Q: What does PBE+U give for Pt4V2Nb2O13 in Imm2?
A: The largest spin moment on one atom is 1.150 μB.

Task: estimate the r2SCAN result for Ti2CrN3 in P-3m1 (+2.25% shear strain between [1-100] and [0001]).
Answer: density of states within about 0.2 eV of the Fermi level 0.376 states/eV per atom, spin polarisation near the Fermi level 3.84 %, largest spin moment on one atom 2.671 μB, energy relative to the unstrained cell 2.840 meV/atom and shear stress 4.372 GPa

Q: What does r2SCAN give for Y2ScGaN4 in R-3m?
A: The elastic constant C13 is 92.86 GPa, the elastic constant C33 is 376.5 GPa and the elastic constant C44 is 87.34 GPa.

Task: estimate the r2SCAN result for cubic perovskite CsHgF<sub>3</sub>.
Answer: volume 19 Å³/atom
Experimentally, CsHgF3 (Pm-3m) has a volume of 19.09 Å³/atom (diffraction).